Computed values

## NbMoWTiO8 (Pm)
PET-OMat-S (machine-learned potential) results
remark: doubtful: it relaxed to a cell whose proportions differ from the given one's by over 8%; without LO-TO splitting
top optical phonon: 746 cm⁻¹

## tetradymite-type Sb2SeTe2 (R-3m), +2.25% biaxial strain in the (0001) plane, other dimensions held
MACE-MPA-0+D3(BJ) (machine-learned potential) results
remark: without LO-TO splitting
top optical phonon: 172 cm⁻¹
experiment: unstrained Sb2SeTe2 (rhombohedral tetradymite-type, R-3m): highest zone-centre phonon = 168 cm⁻¹ (300 K, polarised micro-Raman)